Calculated properties

r²SCAN gives monoclinic MgFeCr4O8 (space group Cm, No. 8) a Curie Weiss temperature of -285 K. r²SCAN predicts that tetragonal Ti12IrIn3 (space group P4/mmm, No. 123) has a Curie Weiss temperature of 455 K. r²SCAN predicts that tetragonal Y2Mg2Fe (space group I4/mmm, No. 139) has a Curie Weiss temperature of 717 K, a fastest magnon speed of 20 km/s and a slowest magnon speed of 14 km/s. r²SCAN predicts that orthorhombic HfZrCo (space group Fmmm, No. 69) has a Curie Weiss temperature of -46 K and a slowest magnon speed of 50 km/s. r²SCAN gives orthorhombic La7Co2Bi3 (space group Cmmm, No. 65) a Curie Weiss temperature of 111 K. r²SCAN gives triclinic YMgFe2O6 (space group P1, No. 1) a Curie Weiss temperature of -471 K. r²SCAN predicts that tetragonal ScMn4Si2 (space group P4_2/mnm, No. 136) (remark: With all its spins parallel, the crystal lies 194 meV per spin above this order in r2SCAN, which is far more than in the model. So its spins don't follow the model, and none of these values can be relied on) has a Curie Weiss temperature of -1510 K. r²SCAN gives monoclinic GaMoO3 (space group C2/c, No. 15) a Curie Weiss temperature of -486 K. r²SCAN gives trirutile CrTa2O6 (space group P4_2/mnm, No. 136) a Curie Weiss temperature of 130 K. In experiments on CrTa2O6 (P21/c), the Curie-Weiss temperature is -30 K (from the magnetic susceptibility, on a powder). r²SCAN predicts that orthorhombic V3Ga (space group Cmcm, No. 63) (remark: The state that began with all its spins parallel has lost its moments, and lies 14 meV per spin above this order in r2SCAN, which is far less than parallel spins do in the model. So its spins don't follow the model, and none of these values can be relied on) has a Curie Weiss temperature of -174 K. r²SCAN gives hexagonal VMoN2 (space group P6_3/mmc, No. 194) (remark: The state that began with all its spins parallel has lost its moments, and lies 107 meV per spin above this order in r2SCAN, which is far less than parallel spins do in the model. So its spins don't follow the model, and none of these values can be relied on) a Curie Weiss temperature of -1610 K. r²SCAN gives rhombohedral Ba4TiRe2O12 (space group R-3m, No. 166) a Curie Weiss temperature of 228 K. r²SCAN gives TlVF2 (space group R-3m) a Curie Weiss temperature of -39 K. r²SCAN predicts that orthorhombic MgMn4P2 (space group Cmmm, No. 65) has a Curie Weiss temperature of -1600 K. r²SCAN predicts that Ba3InIr2O9 (space group P63/mmc) has a Curie Weiss temperature of 25 K, a fastest magnon speed of 10 km/s and a slowest magnon speed of 7.9 km/s. r²SCAN predicts that orthorhombic ZrMnSb (space group Pnma, No. 62) has a Curie Weiss temperature of -116 K. r²SCAN gives triclinic Ag2NbV2S6 (space group P-1, No. 2) a Curie Weiss temperature of -61 K. r²SCAN gives beta-MnO2 (space group P4_2/mnm, No. 136) a Curie Weiss temperature of -196 K. When it is measured, the Curie-Weiss temperature is -783 K (β (rutile), single crystal, Curie-Weiss fit above the Néel temperature, magnetic susceptibility). r²SCAN gives orthorhombic MgFeB14 (space group Imma, No. 74) (remark: With all its spins parallel, the crystal lies 141 meV per spin above this order in r2SCAN, which is far more than in the model. So its spins don't follow the model, and none of these values can be relied on) a Curie Weiss temperature of -385 K. r²SCAN gives cubic NiPdPtGa (space group F-43m, No. 216) a Curie Weiss temperature of 21 K. r²SCAN gives four-layer hexagonal BaRuO3 a Curie Weiss temperature of 117 K. r²SCAN predicts that monoclinic Y8Ni2Ru (space group C2/m, No. 12) has a Curie Weiss temperature of 28 K. r²SCAN predicts that tetragonal Ti6NbZn (space group P4/mmm, No. 123) has a Curie Weiss temperature of -105 K. r²SCAN gives monoclinic FeRh2Se4 (space group C2/m, No. 12) a Curie Weiss temperature of -150 K. r²SCAN predicts that orthorhombic Mo2O3F (space group Cmcm, No. 63) has a Curie Weiss temperature of 396 K. r²SCAN predicts that monoclinic K3FeO3 (space group C2/m, No. 12) has a Curie Weiss temperature of -283 K. r²SCAN predicts that Nb6FePt (space group Pm-3) has a Curie Weiss temperature of -347 K and a fastest magnon speed of 49 km/s. r²SCAN gives LaZr4Zn5 (space group P4/mmm) a Curie Weiss temperature of 17 K. r²SCAN predicts that B2 CoAl (space group Pm-3m) (remark: The state that began with all its spins parallel has moments of quite other sizes, and lies 21 meV per spin above this order in r2SCAN, which is far less than in the model. So its spins don't follow the model, and none of these values can be relied on) has a Curie Weiss temperature of -242 K. r²SCAN predicts that orthorhombic ScWMn (space group Imma, No. 74) has a Curie Weiss temperature of -500 K. r²SCAN predicts that orthorhombic TiAl (space group Pmma, No. 51) has a Curie Weiss temperature of 155 K. r²SCAN gives FeSbO4 (space group Cmmm) a Curie Weiss temperature of -214 K.